{"formula": "lithium hexafluoroantimonate (LiSbF6)", "sg": "R-3, rhombohedral", "case": "fluorine monovacancy (V_F)", "xc": "DD-RSH-CAM", "transition level ε(+1/0) measured from the VBM [eV]": 8.27, "transition level ε(+1/0) measured down from the CBM [eV]": 4.37, "transition level ε(0/−1) measured from the VBM [eV]": 9.43, "transition level ε(0/−1) measured down from the CBM [eV]": 3.20}
{"formula": "zircon-type ZrSiO4", "case": "carbon interstitial migration, -2 charge state", "xc": "CCSD(T) embedded in RPA+", "remark": "this method missed its lab check", "barrier height for migration in the [1 0 0] direction [eV]": 1.44}
{"formula": "MgZnO2 (100)", "sg": "Pmc21, orthorhombic", "case": "terminated by ZnO over MgO, from the bulk band edges", "xc": "DFT-r2SCAN", "CBM depth below vacuum [eV]": 4.19}
{"formula": "CrB-type manganese monoboride (010)", "case": "terminated by Mn over B", "xc": "DFT-r2SCAN", "mean in-plane tensile surface stress [N/m]": 0.1}
{"formula": "CdZn4Se5", "sg": "R3m, rhombohedral", "case": "migration of the zinc vacancy, ion charge: 2, path: the easiest", "xc": "r2SCAN on a learned potential's paths", "activation energy for migration [eV]": 1.27}
{"formula": "2H-tungsten diselenide", "case": "manganese at the tungsten position (Mn_W)", "xc": "r2SCAN+rVV10 with HSE06 band edges", "ZPL energy for hole capture by the -1 charge state [eV]": 0.91, "lattice relaxation energy for hole capture by the -1 charge state [eV]": 0.04, "PL peak position for radiative hole capture by the -1 charge state [eV]": 0.87, "emission FWHM at 300 K for hole capture in charge state -1 [eV]": 0.11}
{"formula": "2H-molybdenum diselenide", "case": "molybdenum-on-selenium antisite defect (Mo_Se), growth conditions most conducive to defect formation", "xc": "r2SCAN+rVV10 with HSE06 band edges", "remark": "The perfect crystal gains by a distortion that a defect or a carrier set off in another calculation, so it is probably unstable at 0 K, and these numbers are for the undistorted form", "defect formation energy of the +2 charge state for EF at the valence band edge [eV]": 3.30, "defect formation energy of the +1 charge state for EF at the valence band edge [eV]": 3.15, "defect formation energy of the 0 charge state for EF at the valence band edge [eV]": 3.69, "defect formation energy of the -1 charge state for EF at the valence band edge [eV]": 4.61, "defect formation energy of the -2 charge state for EF at the valence band edge [eV]": 7.08}
{"formula": "InSb(P2O7)2", "sg": "Pna21, orthorhombic", "xc": "DFT-r2SCAN", "ΔHf [eV atom⁻¹]": -2.17}
{"formula": "MnPt", "sg": "P4/mmm", "xc": "DFT-r2SCAN", "atomic volume [Å³ per atom]": 14.7, "experimental value": "volume = 14.66 Å³/atom (diffraction)"}
{"formula": "kieserite (MgSO4·H2O)", "case": "oxygen interstitial (O_i), growth conditions most conducive to defect formation", "xc": "r2SCAN with HSE06 band edges", "formation energy with the Fermi level at midgap [eV]": 3.01}
{"formula": "Rb2GeS3", "sg": "C2/m", "case": "S on Ge's site", "xc": "DFT-HSE06", "transition level ε(−1/−2) measured from the VBM [eV]": 2.55, "transition level ε(−1/−2) measured down from the CBM [eV]": 0.84}
{"formula": "vanadium disulfide (VS2)", "sg": "P63/mmc, hexagonal", "xc": "DFT-HSE06", "calculated single-layer band gap [eV]": 0.90}
{"formula": "CaZrRuO6 (0001)", "sg": "P-31c, trigonal", "case": "terminated by Ca over 3 O and, on the other side, terminated by 3 O over ZrRu", "xc": "DFT-r2SCAN", "average surface energy [J/m²]": 0.68, "azimuthally averaged mean surface stress (tensile > 0) [N/m]": -2.0}
{"formula": "orthorhombic ruthenium diboride", "case": "dilute Al impurity", "xc": "DFT-r2SCAN", "remark": "it replaces Ru", "solution energy E_sol at solute saturation [eV]": 1.31, "relaxation volume ΔV_rel [Å³ per solute atom]": -0.7}
{"formula": "Al3BC3", "sg": "P63cm, hexagonal", "case": "carbon interstitial (C_i), growth conditions most conducive to defect formation", "xc": "r2SCAN with HSE06 band edges", "formation energy with the Fermi level at midgap [eV]": 4.58}
{"formula": "rocksalt calcium oxide", "case": "neutral oxygen monovacancy (V_O), neutral", "xc": "DFT-r2SCAN", "remark": "this method missed its lab check", "E_f relative to half a free O2 molecule [eV]": 7.31}